{"compound": "monoclinic Sn5O8", "space_group": "#14", "method": "r2SCAN+rVV10 (on a learned potential's structures, which DFT didn't relax again where its forces were small, with any size correction from that potential's own relaxations)", "E_m(V_O) along the lowest-barrier path [eV]": 0.75}
{"compound": "monoclinic KHf8C2N8", "space_group": "#10", "method": "r2SCAN", "atomic volume [A^3/atom]": 14}
{"compound": "B2 ZrCo", "method": "r2SCAN", "shear elastic modulus [GPa]": 67, "E [GPa]": 173, "measured": "shear modulus = 49.2 GPa (polycrystal, 296 K, ultrasonic), Young's modulus = 132 GPa (polycrystal, 296 K, ultrasonic)"}
{"compound": "tetragonal NiRhPt2", "space_group": "#123", "method": "r2SCAN", "density [g/cc]": 16.46, "E_hull (compound itself excluded from the hull) [meV/atom]": 20, "cohesive energy E_c [eV atom⁻¹]": 5.44, "density of states at the Fermi energy [per eV per atom]": 1.17}